Computed values

* rhombohedral CsGeBr3 [R3m]: DFT (PBE) theoretical density 3.906 g/cm^3, nearest-neighbor distance averaged over all atoms 2.865 Å, unit cell dimension a 8.015 Å, c 10.21 Å, average first-shell bond length around the Br site 2.579 Å [measured: a = 7.899, c = 9.998 Å (powder X-ray diffraction)]
* CSi<sub>2</sub>O<sub>6</sub> [C222]: DFT (r2SCAN) theoretical density 2.635 g/cm^3, nearest-neighbor distance averaged over all atoms 1.475 Å, unit cell dimension a 4.878 Å, cell parameter along the b axis 8.100 Å, c 5.237 Å, average nearest-neighbor distance at the 4-coordinate C site 1.372 Å
* Cd<sub>3</sub>P<sub>2</sub> [Ia-3]: DFT (r2SCAN) hole effective mass (harmonic mean over directions) 0.119 m_0 [measured: Cd3P2 (P42/nmc): hole mass = 0.5 m_e]
* Cd<sub>3</sub>Br<sub>4</sub>Cl<sub>2</sub> [P-1]: r²SCAN+D3(BJ) volume per atom 28 Å3/atom
* Ni<sub>9</sub>Fe<sub>2</sub>Mn [P-3m1]: DFT (PBEsol) (remark: without LO-TO splitting) maximum zone-center phonon frequency (no LO-TO splitting) 302 cm^-1
* Zr<sub>2</sub>CS<sub>2</sub> [I4/mmm]: rVV10 volume per atom 21 Å3/atom
* Zn<sub>2</sub>CdTe<sub>3</sub> [C222<sub>1</sub>], +1.5% biaxial strain in the (100) plane: DFT (r2SCAN) conduction-band effective mass 0.10 m_0
* Heusler FeCo<sub>2</sub>Si: DFT (r2SCAN) (remark: doubtful) density of states N(E) averaged over approximately E<sub>F</sub> ± 0.2 eV 0.189 states/eV per atom, near-E<sub>F</sub> spin polarization 50.32 %
* Mg3GaC [Pm-3m]: PET-MAD-S 1.6 (machine-learned potential) lowest ω<sub>opt</sub>(Γ) (< 0 if imaginary) 126.3 cm^-1
* SnMg<sub>14</sub>Sb [Amm2], -2.4% biaxial strain in the (001) plane: DFT (LDA) density of states N(E) averaged over approximately E<sub>F</sub> ± 0.4 eV 0.423 states/eV per atom
* rutile TiO2 [P42/mnm]: GW (G₀W₀@PBEsol) calculated band-gap energy 3.2 eV [measured: band gap = 3.0 eV (rutile, bulk)]
* Ga<sub>2</sub>InP<sub>3</sub> [Imm2]: PET-OMat-S (machine-learned potential) incompressibility 69 GPa
* NbTaP<sub>2</sub> [Cm]: DFT (PBE) (remark: doubtful: it includes the strain energy of another functional's geometry) ΔE<sub>f</sub> -1.0 eV per atom
* FeMnGe<sub>2</sub> [P2<sub>1</sub>], +1.6% uniaxial strain along [100], other dimensions held: PET-OMat-S (machine-learned potential) elastic strain energy 2.127 meV atom⁻¹, uniaxial stress σ (positive in tension) 3.164 GPa
* Ge<sub>5</sub>Si [P3m1], +2% biaxial strain in the (0001) plane: hybrid DFT (HSE06) calculated minimum vertical band gap 0.423 eV
* Pb<sub>2</sub>SbVO<sub>6</sub> [Amm2], +2% uniaxial strain along [010], other dimensions held: LAK (remark: doubtful: the cells may be in different spin or electronic states, so their differences needn't come from the stated change) density of states N(E) averaged over approximately E<sub>F</sub> ± 0.2 eV 0.192 states/eV per atom, near-E<sub>F</sub> spin polarization 78.15 %, maximum local spin moment 1.493 Bohr magnetons
* Cu4Ga2O7 [P63/mmc]: DFT (r2SCAN) total magnetic moment per atom 0.3 Bohr magnetons per atom
* ZnHgS<sub>2</sub> [P6<sub>3</sub>mc]: PET-MAD-S 1.6 (machine-learned potential) volume per atom 23 Å3/atom
* TaNbCN [P4/mmm], -2.4% biaxial strain in the (001) plane: DFT (PBE) density of states N(E) averaged over approximately E<sub>F</sub> ± 0.2 eV 0.362 states/eV per atom, Fermi-surface average of v<sub>F</sub> 8.861 10⁵ m/s, elastic strain energy 34.21 meV atom⁻¹, ⟨σ<sub>∥</sub>⟩ (tension positive) -21.75 GPa
* CrNbN2 [R-3m]: revPBE total magnetic moment per atom 0.5 Bohr magnetons per atom
* LiNiOS [R3m]: DFT (PBEsol) density of states N(E) averaged over approximately E<sub>F</sub> ± 0.2 eV 0.587 states/eV per atom, Fermi-surface average of v<sub>F</sub> 2.729 10⁵ m/s
* tetragonal TiBaO<sub>3</sub> [P4mm], +2% biaxial strain in the (001) plane: CHGNet 0.3.0+D3(BJ) (machine-learned potential) elastic strain energy 8.102 meV atom⁻¹, ⟨σ<sub>∥</sub>⟩ (tension positive) 4.669 GPa
* In<sub>4</sub>Se<sub>3</sub>S [R3m], -2.4% biaxial strain in the (0001) plane: WC (remark: doubtful: it includes the strain energy of another functional's geometry) elastic strain energy 4.067 meV atom⁻¹
* Sb<sub>4</sub>N<sub>3</sub>F<sub>3</sub> [C2/m]: DFT (PBEsol) volume per atom 15 Å3/atom